{"compound": "petedunnite (CaZnSi2O6)", "space_group": "C2/c", "method": "PBEsol", "average volume per atom [Å³/atom]": 11.1, "experiment": "volume = 11.10 Å³/atom (298 K, diffraction)"}
{"compound": "BiInSb₂Te₆", "space_group": "Cm", "method": "PBE+D3(BJ)", "average volume per atom [Å³/atom]": 31.7}
{"compound": "Ta2NbC3", "space_group": "Immm", "method": "r2SCAN", "average volume per atom [Å³/atom]": 11.2}
{"compound": "ordered Al₀.₇₅Ga₀.₂₅Sb", "space_group": "P-43m", "method": "PBE", "average volume per atom [Å³/atom]": 30.2}
{"compound": "Sc4AlN5", "space_group": "I4/m", "method": "PET-OMAD-S (machine-learned potential)", "average volume per atom [Å³/atom]": 10.6}
{"compound": "Ga₂Se₂S", "space_group": "P1", "method": "PBE", "average volume per atom [Å³/atom]": 24.9}
{"compound": "hcp Rh", "space_group": "P63/mmc", "method": "PBE", "average volume per atom [Å³/atom]": 14.1, "experiment": "Rh (Fm-3m): volume = 13.75 Å³/atom (diffraction)"}
{"compound": "PbBr2", "space_group": "Pnma", "method": "LDA", "average volume per atom [Å³/atom]": 33.3}
{"compound": "In3Sr", "space_group": "P63/mmc", "method": "PBEsol", "average volume per atom [Å³/atom]": 27.1}
{"compound": "ordered HgS₀.₅Te₀.₅", "space_group": "R3m", "method": "PBE", "average volume per atom [Å³/atom]": 32.1}
{"compound": "In4BP5", "space_group": "Cm", "method": "vdW-DF-C09", "average volume per atom [Å³/atom]": 22.5}
{"compound": "ordered In₀.₅Al₀.₅Sb", "space_group": "P-4m2", "method": "PBEsol", "average volume per atom [Å³/atom]": 31.8}
{"compound": "ilmenite-type LiNbO3", "space_group": "R-3", "method": "PET-OMAD-S (machine-learned potential)", "average volume per atom [Å³/atom]": 11.0, "experiment": "volume = 11.26 Å³/atom (diffraction)"}
{"compound": "InGa₂AsP₂", "space_group": "Cc", "method": "r²SCAN+rVV10", "average volume per atom [Å³/atom]": 22.5}
{"compound": "Cd2SSe", "space_group": "P3m1", "method": "AM05", "average volume per atom [Å³/atom]": 27.1}
{"compound": "HfSi₂N₄", "space_group": "Pm", "method": "PBEsol", "average volume per atom [Å³/atom]": 12.2}
{"compound": "TaNbAsP", "space_group": "Imm2", "method": "PBE", "average volume per atom [Å³/atom]": 16.9}
{"compound": "clinocervantite (SbO₂)", "method": "SevenNet-0 (machine-learned potential)", "average volume per atom [Å³/atom]": 13.7, "experiment": "volume = 12.66 Å³/atom (diffraction)"}
{"compound": "CdSiAs₂", "space_group": "R3m", "method": "PBEsol", "average volume per atom [Å³/atom]": 24.6}
{"compound": "ordered ZnS₀.₇₅Se₀.₂₅", "space_group": "Pmm2", "method": "PBEsol", "average volume per atom [Å³/atom]": 20.0}
{"compound": "keatite (SiO₂)", "space_group": "P4₃2₁2", "method": "non-SCC DFTB (tight binding)", "average volume per atom [Å³/atom]": 13.4, "experiment": "volume = 13.22 Å³/atom (293 K, diffraction)"}
{"compound": "rock-salt SnTe", "method": "SevenNet-l3i5 (machine-learned potential)", "average volume per atom [Å³/atom]": 33.0, "experiment": "volume = 31.11 Å³/atom (diffraction)"}
{"compound": "NaYZnN₂", "space_group": "I4mm", "method": "PBE", "average volume per atom [Å³/atom]": 15.5}
{"compound": "LiNO₂", "space_group": "Imm2", "method": "PBE", "average volume per atom [Å³/atom]": 10.7}
{"compound": "SrBiSbO₆", "space_group": "P312", "method": "PET-OMat-S (machine-learned potential)", "average volume per atom [Å³/atom]": 15.9}
{"compound": "ordered Zr₀.₅Ti₀.₅S", "space_group": "P4mm", "method": "PET-OMat-S (machine-learned potential)", "average volume per atom [Å³/atom]": 17.0}
{"compound": "HfTiO4", "space_group": "I41/amd", "method": "PBEsol", "average volume per atom [Å³/atom]": 9.9}
{"compound": "TiPdSi₂", "space_group": "P2₁/m", "method": "PBEsol", "average volume per atom [Å³/atom]": 14.7}
{"compound": "Hf₂CoNi₃Si₄", "space_group": "C222", "method": "r2SCAN", "average volume per atom [Å³/atom]": 13.3}
{"compound": "zinc-blende InSb", "space_group": "F-43m", "method": "r2SCAN", "average volume per atom [Å³/atom]": 35.3, "experiment": "volume = 33.98 Å³/atom (diffraction)"}
{"compound": "CsSbF₆", "space_group": "R-3", "method": "LDA", "average volume per atom [Å³/atom]": 16.1, "experiment": "volume = 18.62 Å³/atom (diffraction)"}
{"compound": "GaAl₅P₆", "space_group": "Pmm2", "method": "PET-OMAD-S (machine-learned potential)", "average volume per atom [Å³/atom]": 20.4}